Simulation summary

1. Sn₂Cd₃SSe₄ (No. 44): PET-OMat-S (machine-learned potential) cell volume per atom 32.8 Å3/atom
2. Sr₂CoO₃ (No. 71): rigid-ion Morse (force field) (remark: doubtful: it relaxed to a cell whose proportions differ from the given one's by over 8%) cell volume per atom 15.1 Å3/atom
3. ordered NbS₀.₇₅Se₁.₂₅ (No. 156), [1-100] axis strained uniaxially by -2.4%: r2SCAN+D3(BJ) cell volume per atom 21.0 Å3/atom
4. AlBAs₂ (No. 115), [001] axis strained uniaxially by +1.6%: GGA-PBEsol cell volume per atom 18.2 Å3/atom
5. HfNiCuIn (No. 216): PET-OMAD-S (machine-learned potential) cell volume per atom 15.3 Å3/atom
6. In₂Ga₃As₃P₂ (No. 160): PET-OMat-S (machine-learned potential) cell volume per atom 24.9 Å3/atom
7. BaFe₂PAs (No. 107), [100] axis strained uniaxially by -0.75%: PET-OMat-S (machine-learned potential) cell volume per atom 19.1 Å3/atom
8. Zn₃SSeTe (No. 44): LDA cell volume per atom 22.4 Å3/atom
9. PdZn₅ (No. 189): SevenNet-0 (machine-learned potential) (remark: doubtful: it relaxed to a cell whose proportions differ from the given one's by over 8%) cell volume per atom 14.7 Å3/atom
10. RhNiZn₂ (No. 123): MACE-MPA-0 (machine-learned potential) cell volume per atom 13.1 Å3/atom
11. MgCdHg₂Se₄ (No. 6): HSE cell volume per atom 28.6 Å3/atom
12. CuAsSe (P-3m1): PET-OMat-S (machine-learned potential) cell volume per atom 22.1 Å3/atom; vs experiment: CuAsSe (Pbcn): volume = 21.29 Å³/atom (diffraction)
13. Heusler FeCo2Ge (Fm-3m), +2.4% uniaxial strain along [110]: LDA cell volume per atom 10.9 Å3/atom
14. ScAl3N4 (Amm2), -1.6% uniaxial strain along [010]: SOGGA cell volume per atom 11.3 Å3/atom
15. Pt2B (P63/mmc): AM05 cell volume per atom 12.5 Å3/atom
16. HfNbCN (No. 51): OFR2 cell volume per atom 11.4 Å3/atom
17. strontium nitride (Sr₃N₂) (No. 12): r2SCAN+D4 cell volume per atom 21.1 Å3/atom
18. WAlO₄ (No. 65), [001] axis strained uniaxially by -4.5%: r²SCAN cell volume per atom 9.7 Å3/atom; vs experiment: unstrained WAlO4 (C2/m): volume = 9.78 Å³/atom (diffraction)
19. LiAgAt₂ (No. 156): HSE cell volume per atom 37.9 Å3/atom
20. V₃Pb (No. 63): GGA-PBEsol cell volume per atom 15.7 Å3/atom; vs experiment: V3Pb (Pm-3n): volume = 15.04 Å³/atom (diffraction)
21. K3VO8 (I-42m): GGA-PBEsol cell volume per atom 14.2 Å3/atom
22. BaMgAg2Al (I-4m2): r²SCAN cell volume per atom 25.1 Å3/atom
23. NaSr2LaSe4 (P2/m), -1.5% biaxial strain in the (001) plane: vdW-DF cell volume per atom 30.7 Å3/atom
24. Li₂LaAlO₄ (No. 121), biaxially strained by +2.4% in the (110) plane: r²SCAN cell volume per atom 11.5 Å3/atom
25. ZnGePSb (Cm): MACE-MPA-0 (machine-learned potential) cell volume per atom 25.0 Å3/atom
26. KLiGeF6 (P312): r2SCAN+D3(BJ)-ATM cell volume per atom 14.1 Å3/atom
27. molybdenum (Mo), [001] axis strained uniaxially by +3%: EAM (force field) cell volume per atom 15.8 Å3/atom; vs experiment: unstrained Mo (Im-3m): volume = 15.57 Å³/atom (diffraction)
28. Si4GeC3 (P-43m), -1.6% biaxial strain in the (001) plane: PET-MAD-S 1.6 (machine-learned potential) cell volume per atom 12.3 Å3/atom
29. Cu₂B₂S₃Se (No. 5), biaxially strained by +1% in the (001) plane: GGA-PBEsol cell volume per atom 14.6 Å3/atom
30. YAuP (P-6m2): HSE cell volume per atom 19.9 Å3/atom
31. SrCaPtAl (No. 160): SevenNet-l3i5 (machine-learned potential) cell volume per atom 32.3 Å3/atom
32. double perovskite tricalcium tungstate: PET-OMat-S (machine-learned potential) cell volume per atom 13.3 Å3/atom; vs experiment: volume = 12.91 Å³/atom (diffraction)